First-principles data

DFT (PBEsol) run on L10 NiFe (P4/mmm), +3.38% shear strain between [100] and [001] finished: magnetic moment = 1.57 μ_B/atom; vs experiment: unstrained Fe0.5Ni0.5 (alloy, Fm-3m): saturation moment per atom = 1.65 μB (magnetisation)
DFT (PBEsol) run on tetragonal Ag3CuS2 (I41/a), -0.8% biaxial strain in the (001) plane (remark: doubtful) finished: Im(ñ) at 589 nm = 1.453
DFT (PBEsol) run on AuNiAl2 (P3m1) finished: DOS within ~0.2 eV of EF = 0.401 states/eV per atom
PET-OMAD-S (machine-learned potential) run on Ta4ZnSnC2 (P-6m2) finished: bulk modulus B = 174 GPa
r2SCAN+D3(BJ) run on perfluoronaphthalene (C10F8), +1.6% uniaxial strain along [010] (remark: doubtful) finished: electron effective mass m* = 8.83 m_0
PET-OMAD-S (machine-learned potential) run on tetragonal BaRu2SbP (I4mm), on the lattice of BaRu2AsP finished: elastic constant C44 = 55.35 GPa, VRH Poisson's ratio = 0.311, longitudinal sound velocity vl (polycrystalline) = 4.460 km s⁻¹, speed of sound (shear waves, polycrystal) = 2.335 km s⁻¹, Debye characteristic temperature from elastic data = 286.5 K
LDA (VWN) run on tetragonal Mg2HfTiIr2Zn2 (P-4m2) finished: DOS within ~0.2 eV of EF = 0.665 states/eV per atom
DFT (PBEsol) run on trigonal MgHfF6 (P-31c) (remark: doubtful: two programs disagree under PBEsol) finished: formation enthalpy = -3.67 eV atom⁻¹
MACE-MPA-0+D3(BJ) (machine-learned potential) run on tetragonal Mg2LiAlSe4 (I-42m) finished: formation enthalpy = -1.18 eV atom⁻¹
PET-MAD-S 1.6 (machine-learned potential) run on LiCu2SbS4 (I-42m) finished: average volume per atom = 20.1 Å³ per atom
DFT (PBEsol) run on MgPbZn2Se4 (I-42m) finished: electron effective mass m* = 0.33 m_0
PET-MAD-S 1.6 (machine-learned potential) run on monoclinic HfGe2Si3N8 (Cc) (remark: without LO-TO splitting) finished: highest phonon wavenumber at q = 0 (without LO–TO splitting) = 1026 cm-1
PBEsol+DMFT run on BaMn2N3 (Cmcm) finished: largest lasting magnetic moment of any d shell in the paramagnetic regime = 0.517 μ_B, largest instantaneous d-shell magnetic moment = 1.998 μ_B, ratio of the quasiparticle effective mass to the band mass = 1.556
LAK run on tetragonal Mg2SnSiN4 (I-42m), -0.5% uniaxial strain along [001] finished: strain energy = 0.202 meV per atom, stress along the uniaxial loading direction (positive for tension) = -0.820 GPa
optB88-vdW run on tetragonal Mg2CuInS4 (I-42m) finished: average volume per atom = 22.7 Å³ per atom
HSE06 hybrid DFT run on trigonal Cd3Hg2Zn3S8 (P3m1), -1.5% uniaxial strain along [0001] finished: computed minimum direct band gap = 1.667 eV
EV93 run on monoclinic C8H8BrNTe2 (P21) finished: DOS within ~0.4 eV of EF = 0.096 states/eV per atom
r2SCAN meta-GGA run on cubic CsTlRuCl6 (F-43m) finished: DOS within ~0.2 eV of EF = 0.746 states/eV per atom, near-EF spin polarization = -100 %, largest single-site spin moment (m_max) = 1.467 μ_B
TASK run on chalcopyrite ZnSiP2, +1.6% biaxial strain in the (001) plane finished: hole conductivity effective mass (directional harmonic mean) = 0.301 m_0; vs experiment: unstrained ZnSiP2 (I-42d): hole mass = 0.4 m_e
rev-vdW-DF2 run on trigonal TiSn3S6Te2 (P3m1) finished: formation enthalpy = -0.58 eV atom⁻¹
r2SCAN meta-GGA run on rhombohedral Hf2In2C (R-3m) finished: average volume per atom = 19.4 Å³ per atom
r2SCAN meta-GGA run on LaMn7O12 (Im-3), at 8 GPa finished: DOS within ~0.4 eV of EF = 0.157 states/eV per atom, near-EF spin polarization = 98.95 %, largest single-site spin moment (m_max) = 3.893 μ_B; vs experiment: LaMn7O12 (C2/m): ordered moment = 3.86 μB (for Mn, the largest, on the A-site manganese, at 1.5 K, by neutron diffraction, on a powder)
DFT (PBEsol) run on tetragonal BeCdSnGeP4 (I-4) finished: formation enthalpy = -0.12 eV atom⁻¹
HSE06 hybrid DFT run on tetragonal LaAuGa2Al4 (P4/mmm) finished: computed E_gap = 0.00 eV